Computed values

hexagonal Ni4LuC in P6/mmm; r²SCAN; formation energy: -0.3 eV per atom
GdPaPt2 in P21/m; r²SCAN (remark: the magnetic order is undecided); largest site-resolved magnetic moment: 7.08 μB; Js: 0.97 T; unsigned degree of spin polarisation at EF: 0.0 %; lowest energy among non-FM spin configurations, referenced to FM: 3 meV per magnetic atom
cubic AgCsF3 in Pm-3m; r2SCAN+rVV10; calculated E_gap: 0.0 eV
tetragonal TiNa2N2 in I-42d; HSEsol; formation energy: -0.8 eV per atom
antiferroelectric KCN; the RPA on two polymorphs; random phase approximation correction to the energy above the starting structure: 0.0 meV/atom; energy with respect to the starting phase in the random-phase approximation: 0.0 meV/atom; decrease in energy relative to the starting polymorph on applying the RPA: 0.0 meV/atom
rhombohedral Ag3AsI6 in R3; r²SCAN; formation energy: -0.2 eV per atom
triclinic PbI2 in P1; GGA-PBE; volume per atom: 49 Å^3/atom; vs lab value: PbI2 (R-3m): volume 41.84 Å³/atom (diffraction)
monoclinic V2F5 in C2/c; r2SCAN+U+rVV10; maximum spin polarization of the current over all directions: 0.0 %; largest altermagnetic splitting between spin-up and spin-down bands: 0.00 eV; average altermagnetic spin splitting: 0.000 eV; energy gain of the most stable altermagnetic configuration over the lowest non-altermagnetic one: -66.5 meV per magnetic atom